Computed values

CuCo2O4 (P21/c) by r²SCAN+U -> net moment 0.00 μB per atom
Co2CuGe3 (C2/m) by r2SCAN -> density 8.17 g/cm³, energy above competing phases 84 meV/atom, cohesive energy 4.15 eV/atom, states at Fermi level 0.37 per eV per atom
tetragonal Y2Sc3Ni3 (P4/mmm, No. 123) by r2SCAN (remark: the magnetic order is undecided) -> net moment 0.01 μB per atom
MgRu2Te5 (Imm2) by r²SCAN+rVV10 -> energy of formation -0.31 eV per atom
CaCo2Zn3 (P6/mmm) by r2SCAN -> volume 16.0 Å³ per atom
trigonal CuTiSe2 (P3m1, No. 156) by r²SCAN+rVV10 -> largest atomic moment 0.85 μB, magnetisation 0.15 T, size of the spin polarisation at Fermi level 100 %, lead of parallel spins over the best other order 6.6 meV per magnetic atom
tetragonal Nb2V5BeSiB4 (P4/mcc, No. 124) by r2SCAN -> bulk modulus 235 GPa
orthorhombic Ge2SiS6 (Fdd2, No. 43) by r²SCAN+rVV10 -> volume 24.9 Å³ per atom
orthorhombic Fe2B3 (Cmcm, No. 63) by r2SCAN -> bulk modulus 220 GPa
LaTiO3 (R-3c) by r²SCAN+U -> largest altermagnetic splitting 0.01 eV, mean altermagnetic splitting 0.003 eV, lead of the best altermagnetic order over the best other 0.0 meV per magnetic atom
monoclinic SnC (P2_1/m, No. 11) by r²SCAN+rVV10 -> density 4.86 g/cm³, energy above competing phases 65 meV/atom, cohesive energy 5.52 eV/atom, states at Fermi level 0.08 per eV per atom
calcite-type VBO3 by r²SCAN+U -> net moment 0.40 μB per atom [experiment: net moment 0.362 μB/atom (from static magnetisation)]